Computed values

Calculations on Cd5ZnS5Se [P2, monoclinic] (uniaxially strained by +3% along [001], zero transverse strain) with DFT (LDA) yield a computed band gap of 0.7 eV. With MACE-MPA-0 (machine-learned potential), we obtain for InAlO3 [R3c, rhombohedral] (remark: without LO-TO splitting) an ω_max(Γ) of 650 cm⁻¹. With mBJ, we obtain for In3ScO6 [R3] (remark: doubtful) a harmonic mean of the directional hole effective masses of 2.371 m₀. Calculations on ScAlO3 [I4/mcm, tetragonal] (at 16 GPa) with PET-OMAD-S (machine-learned potential) yield a volume per atom of 9 Å3/atom. When ScAlO3 (Pnma) at ambient pressure is measured, the volume is 9.30 Å³/atom (283 K, diffraction). With DFT (PBEsol), we obtain for Ga3Al2N3Sb2 [R3m, rhombohedral] a calculated density of 5.521 g/cm³, a ⟨dNN⟩ of 2.087 Å, a unit cell dimension a of 3.134 Å, a c of 58.22 Å and an average distance from the N site to its 4 nearest neighbors of 1.931 Å. With GW (G₀W₀@PBE), we obtain for cubic perovskite KZnF3 [Pm-3m, cubic] a computed min. direct gap of 8.403 eV. With DFT (PBE), we obtain for B82 Ni2In (at 6 GPa) a unit cell dimension a of 4.266 Å, a c of 5.179 Å, a calculated density of 9.450 g/cm³ and a ⟨dNN⟩ of 2.505 Å. Experiment gives Ni2In (NiAs type, P63/mmc) at ambient pressure a = 4.2 Å. Calculations on ordered TiSi0.625Ge0.375 [C2/m, monoclinic] (under biaxial strain of -1% in the (100) plane) with DFT (PBE) yield a volume per atom of 15 Å3/atom. With DFT (PBEsol), we obtain for Y4AlN5 [I4/mmm, tetragonal] a volume per atom of 13 Å3/atom. With DFT (PBEsol), we obtain for Ga2AlN3 [P63mc] (-2% biaxial strain in the (10-10) plane) a c of 15.07 Å, a calculated density of 5.357 g/cm³, a ⟨dNN⟩ of 1.900 Å, a shortest Al nearest-neighbour distance of 1.875 Å, a maximum first-shell bond length around aluminum of 1.905 Å and an out-of-plane strain normal to (10-10) of 1.327 %. Calculations on 4H-SiC [P6_3mc, hexagonal] (initial space group P63mc, form 2) with PET-MAD-S 1.6 (machine-learned potential) yield an energy per atom referenced to the R3m structure of 0.07 meV atom⁻¹. With hybrid DFT (HSE06), we obtain for rutile-type MgF2 (uniaxially strained by +1.6% along [110]) a computed band gap of 9.1 eV. In experiments on unstrained MgF2 (P42/mnm), the band gap is 12.4 eV (reflectance). With MACE-MPA-0 (machine-learned potential), we obtain for Hf2ZrGeO8 [C222, orthorhombic] a ΔHf of -3.1 eV atom⁻¹. Calculations on GeSi2N4 [Cc, monoclinic] with GFN1-xTB (tight binding) yield a volume per atom of 11 Å3/atom. With BLYP, we obtain for PdAu [R-3m, rhombohedral] (under biaxial strain of +0.75% in the (0001) plane) an average DOS within approximately ±0.2 eV of the Fermi level of 0.677 states/eV per atom, a mean magnitude of the group velocity on the Fermi surface of 4.735 10⁵ m/s, a strain energy per atom of 0.921 meV atom⁻¹ and an average of the two in-plane principal stresses (tension taken as positive) of 1.031 GPa. With DFT (PBEsol), we obtain for Hf2VN3 [P2/m, monoclinic] (under biaxial strain of +2.4% in the (001) plane) a volume per atom of 11 Å3/atom.